Computed values

DFT (PBEsol) run on AlB2-type NbB2 [P6/mmm] finished: atomic volume = 9.1 Å3/atom
HSE06 hybrid DFT run on tetragonal SnZn2SiP4 [I-4] finished: atomic volume = 20.9 Å3/atom
PET-MAD-S 1.6 (machine-learned potential) run on trigonal Pb3SSe2 [P-3m1], biaxially strained by +1.5% in the (0001) plane finished: atomic volume = 28.9 Å3/atom
vdW-DF2 run on SiSb4Se7 [P-3m1] finished: atomic volume = 30.5 Å3/atom
EAM (force field) run on orthorhombic Ni-Pt compound NiPt [Pmma], at 9 GPa finished: atomic volume = 12.0 Å3/atom
WC run on cubic TaGe (tantalum germanide) [Fm-3m] finished: atomic volume = 17.7 Å3/atom
MACE-MPA-0+D3(BJ) (machine-learned potential) run on orthorhombic C6H11NO2 [Pna2_1], at 4 GPa finished: atomic volume = 7.4 Å3/atom
HSE06 hybrid DFT run on rhombohedral La-Pd-Cu-Ga compound LaPdCuGa [R3m] finished: atomic volume = 20.5 Å3/atom
r2SCAN meta-GGA run on hexagonal In2Se (indium selenide) [P6_3/mmc] finished: atomic volume = 28.0 Å3/atom
r2SCAN+rVV10 run on cubic VGaF3 (vanadium gallium fluoride) [Pm-3m], biaxially strained by -2% in the (001) plane finished: atomic volume = 13.3 Å3/atom
PET-MAD-S 1.6 (machine-learned potential) run on orthorhombic Mo-Cr-Al-Ga compound MoCr5AlGa [Pmm2], biaxially strained by -1.2% in the (001) plane finished: atomic volume = 12.2 Å3/atom
rVV10 run on Ti2PtTe6 [C2/m], at 6 GPa finished: atomic volume = 25.4 Å3/atom
rVV10 run on monoclinic Si2H2Cl4 [P2_1/c] finished: atomic volume = 22.3 Å3/atom
DFT (PBEsol) run on tetragonal scheelite NbLuO4, biaxially strained by +1.6% in the (001) plane finished: atomic volume = 11.9 Å3/atom
DFT (PBEsol) run on CoNi [Pm-3m] finished: atomic volume = 10.5 Å3/atom
OFR2 run on orthorhombic Sc5SeS4 [Immm] finished: atomic volume = 17.8 Å3/atom
DFT-LDA run on rhombohedral AuAlSe2 (gold aluminum selenide) [R-3m] finished: atomic volume = 22.0 Å3/atom
DFT (PBEsol) run on rock salt SnTe [Fm-3m], uniaxial strain ∥ [111]: +1.5% finished: atomic volume = 31.0 Å3/atom; vs experiment: unstrained SnTe (Fm-3m): volume 31.45 Å³/atom (diffraction)
r2SCAN+D3(BJ) run on hexagonal CS2 [P6_3/mmc], at 1.5 GPa finished: atomic volume = 13.3 Å3/atom
rVV10 run on orthorhombic Cr2OTeCl2 [Pmmn], at 1 GPa finished: atomic volume = 19.9 Å3/atom
r2SCAN meta-GGA run on monoclinic Li2CdTe2 (lithium cadmium telluride) [P2_1/m], at 1 GPa finished: atomic volume = 26.1 Å3/atom
r2SCAN meta-GGA run on monoclinic Co-Pd-Ni compound Co2Pd3Ni3 [Pm] finished: atomic volume = 12.4 Å3/atom
rVV10 run on monoclinic C5H5FIN [P2_1/m], at 4.5 GPa finished: atomic volume = 10.6 Å3/atom
HSE06 hybrid DFT run on wurtzite ZnS [P6_3mc], from an initial WZ structure finished: atomic volume = 19.9 Å3/atom; vs experiment: volume 19.81 Å³/atom (diffraction)
rev-vdW-DF2 run on MnPdSeS3 [Cm], +1.6% uniaxial strain along [010] finished: atomic volume = 18.0 Å3/atom
EAM (force field) run on cubic Ta-Co-Cu compound TaCo4Cu [F-43m] finished: atomic volume = 12.4 Å3/atom
DFT-LDA run on monoclinic Pb2WTiO6 (lead tungsten titanium oxide) [C2/m] finished: atomic volume = 12.1 Å3/atom
DFT (PBEsol) run on tetragonal LiSrTeF [P4/nmm] finished: atomic volume = 21.4 Å3/atom
rev-vdW-DF2 run on V2Se [P4/nmm], +2.4% uniaxial strain along [001] finished: atomic volume = 16.1 Å3/atom
PET-OMAD-S (machine-learned potential) run on trigonal InGa2PAs2 [P3m1], biaxially strained by +3% in the (0001) plane finished: atomic volume = 24.7 Å3/atom
DFT (PBEsol) run on tetragonal La2IrO5 (lanthanum iridium oxide) [I4/m], biaxially strained by +0.8% in the (100) plane finished: atomic volume = 14.5 Å3/atom
r2SCAN meta-GGA run on hexagonal MgZrS2 (magnesium zirconium sulfide) [P6_3/mmc] finished: atomic volume = 17.7 Å3/atom